First-principles data

| Compound | Symmetry | System | Theory | Computed Eg [eV] | measured |
|---|---|---|---|---|---|
| NaBiTi2O6 | P4mm | - | HSE06 | 3.82 | Bi0.5Na0.5TiO3 (rhombohedral perovskite, R3c): band gap = 3.3 eV |
| MgY₃C | Pm3̄m | - | vdW-DF-cx | 0.00 | - |
| ordered In₀.₆Al₀.₄N | I4̄m2 | - | HSE06 | 1.53 | In0.6Al0.4N (alloy, P63mc): optical gap = 2.3 eV (film, 298 K, apparent gap, high residual carrier concentration, optical transmittance) |
| Na2FeBr4 | Cmmm | - | HSE06 | 3.91 | - |
| LiZn₂GaCd | I4̄m2 | - | PBEsol | 0.00 | - |
| Ca₃ZnO₄ | Pm | - | DD-r2SCANH | 4.52 | - |
| WNb2Si2 | P4/mbm | - | HISS | 0.00 | - |
| SnPbHgO₂Cl₂ | Cm | - | DD-r2SCANH | 3.57 | - |
| ScAg₃As₂O₈ | C2/m | +1% uniaxial strain along [010] | TM | 0.89 | - |
| Ga2Sc2BN5 | Imm2 | on the lattice of Ga2Al2BN5 | TASK | 3.05 | - |
| Zr8AgAuIn2 | C2/m | - | HISS+SOC | 0.00 | - |
| RhCu₂Al | P4/mmm | - | HSEsol | 0.00 | - |
| TaW₂B₆ | R3̄m | -1% uniaxial strain along [11-20] | PBEsol | 0.00 | - |
| zinc blende ZnS | F4̄3m | - | AM05 | 2.35 | band gap = 3.7 eV (sphalerite, 0 K) |
| Sr2NH | P-3m1 | - | PBEsol+SOC | 1.67 | - |
| SiH3Cl | Cmc21 | at 4 GPa | r2SCAN+D3(BJ) | 5.48 | - |
| Fe₂Al₃ | P3̄m1 | on the lattice of Fe2Ga3 | r2SCAN | 0.00 | - |
| Li₂InAlTe₄ | I4̄ | - | HSE12 | 2.88 | - |
| HfNH | F4̄3m | - | B1WC | 3.01 | - |
| Ba3In2O6 | I4/mmm | +1.5% shear strain between [110] and [001] | r2SCAN+SOC | 1.40 | unstrained Ba3In2O6 (tetragonal, I4/mmm): band gap = 2.8 eV (powder) |
| LaSnSiSb | Pmmm | - | BLYP | 0.00 | - |
| 3R-NbSe2 | R3m | -1.5% uniaxial strain along [11-20], other dimensions held | r2SCAN+D3(BJ) | 0.00 | unstrained NbSe2 (P63/mmc): band gap = 0 eV (a metal, no gap) |
| hcp Ar | P63/mmc | at 4 GPa | evGW0@r2SCAN | 13.90 | Ar (solid) at ambient pressure: band gap = 14.2 eV (ionization to conduction band bottom) |
| MgZn₄S₃Te₂ | Cm | - | HSE06 | 2.23 | - |
| ordered Hg₀.₂Zn₀.₈S | I4̄ | -0.8% biaxial strain in the (001) plane | r2SCAN0 | 3.52 | - |
| Ba₂AgPO₆ | I4/m | - | HSE06 | 1.36 | - |
| Sr₆SiGeO₂ | Imm2 | - | revPBE0 | 1.29 | - |
| KMg₄Sb₃ | P4/mmm | - | HSE06 | 1.25 | - |
| Al₂B₄N₅Sb | R3 | on the lattice of Al2B4N5As | HSE06 | 3.58 | - |
| Sn2Ge3SeTe4 | R3m | -1.6% biaxial strain in the (11-20) plane | HSE06 | 0.36 | - |
| Zn2SeTe | P3m1 | - | HSE06 | 1.50 | ZnSe0.5Te0.5 (alloy, F-43m): band gap = 2.12 eV |
| PbBe₄SSe₄ | I4̄m2 | on the lattice of CdBe4SSe4 | EV93 | 0.76 | - |